DFT results

compound & space group & case & method & remark & result & lab value \\
\hline
CrN$_3$NbTi & #156 & -1% biaxial strain in the (0001) plane & DFT-PBE & - & out-of-plane strain ε$_⊥$ for the (0001) orientation 0.927 % & - \\
NiPt & #166 & - & DFT-PBEsol & - & magnetic moment per atom 0.50 μB per atom & NiPt (disordered, Fm-3m): saturation moment per atom = 0.25 μB (disordered, vibrating sample magnetometer) \\
OS$_4$Sn$_5$ & #139 & - & DFT (LDA) & - & V/N 21.6 Å³ per atom & - \\
CoFe$_2$Ni & #123 & -1% biaxial strain in the (001) plane & DFT-PBE & doubtful & c-axis length 5.610 angstrom; out-of-plane strain ε$_⊥$ for the (001) orientation 1.563 % & - \\
Mo2SeTe3 & P21/m & +1.12% shear strain between [001] and [010] & r²SCAN+D3(BJ) & - & D(E) averaged from about 0.4 eV below to about 0.4 eV above E$_F$ 0.290 states/eV per atom; energy difference ΔE with respect to the unstrained lattice 0.170 meV/atom; stress in shear 0.213 GPa & - \\
AuLiSnZn & #216 & at 6 GPa & DFT (r2SCAN) & - & V/N 16.3 Å³ per atom & - \\
BaIn2SbP & P63mc & - & DFT-PBE & - & bulk modulus 37 GPa & - \\
RuCo7 & Amm2 & -1% uniaxial strain along [010] & DFT-PBE & - & longest Ru–neighbour distance in the first coordination sphere 2.572 angstrom; average strain perpendicular to the loading direction 0.221 % & - \\
In3Ga2Sb5 & R3m & -1.5% biaxial strain in the (0001) plane & DFT (LDA) & - & V/N 30.9 Å³ per atom & - \\
ordered In$_{0.5}$Ga$_{0.5}$S$_{0.5}$Se$_{0.5}$ & - & sheet, +1% biaxial strain in its plane & HSE06@PBE & - & IP 6.56 eV & - \\
perovskite-type BLaRh$_3$ & - & at 4 GPa & DFT-PBEsol & - & V/N 14.8 Å³ per atom & BLaRh3 (Pm-3m) at ambient pressure: volume = 15.42 Å³/atom (diffraction) \\
Ge$_2$Pt$_3$Si$_2$Zr & #6 & - & DFT-PBE & - & V/N 17.3 Å³ per atom & - \\
AlCdZn & #99 & -1% uniaxial strain along [110] & DFT (LDA) & - & V/N 17.1 Å³ per atom & - \\
cubic CaO$_3$Zr & #221 & - & MACE-MPA-0 (machine-learned potential) & - & E$_{form}$ -3.22 eV per atom & CaO3Zr (Pnma): formation enthalpy = -1767 kJ/mol (298 K, Kubaschewski's thermochemical tables) \\
GaSb & #123 & - & DFT-PBE & - & bulk modulus 46 GPa & GaSb (beta-Sn type): bulk modulus = 58.8 GPa (high-pressure phase, extrapolated to zero pressure, EDXD) \\
CoCu$_4$Ni & #166 & - & DFT (r2SCAN) & - & D(E) averaged from about 0.2 eV below to about 0.2 eV above E$_F$ 0.478 states/eV per atom; spin polarization near the Fermi level -9.74 %; maximum spin magnetic moment on a single atom 1.924 Bohr magnetons & - \\
SnO2 & P3121 & - & DFT-PBEsol & - & relative energy E$_{rel}$ (reference: P6222 structure) -94.41 meV/atom & - \\
K$_3$P & #194 & - & PET-OMAD-S (machine-learned potential) & - & V/N 34.1 Å³ per atom & - \\
Pd$_3$Sb$_2$Sn$_2$ & #8 & - & AM05 & doubtful: it includes the strain energy of another functional's geometry & E$_{form}$ -0.46 eV per atom & - \\
Al5P3As2 & R3m & -1% uniaxial strain along [0001] & GFN1-xTB (tight binding) & - & energy difference ΔE with respect to the unstrained lattice 0.755 meV/atom; uniaxial tensile stress (negative in compression) -1.135 GPa & - \\
F$_8$Na$_3$Pa & #139 & +2.4% uniaxial strain along [001], other dimensions held & DFT-PBEsol & - & energy difference ΔE with respect to the unstrained lattice 2.098 meV/atom; uniaxial tensile stress (negative in compression) 2.021 GPa & - \\
KLaNbO$_6$Zr & #216 & - & vdW-DF-C09 & - & V/N 13.5 Å³ per atom & - \\
Nb$_3$Ni$_4$Si$_4$W & #6 & -2.4% biaxial strain in the (001) plane & DFT (r2SCAN) & - & D(E) averaged from about 0.4 eV below to about 0.4 eV above E$_F$ 0.539 states/eV per atom & - \\
HfVSe4 & - & sheet, +1% biaxial strain in its plane & DFT (LDA) & - & magnetic moment per atom 0.17 μB per atom & - \\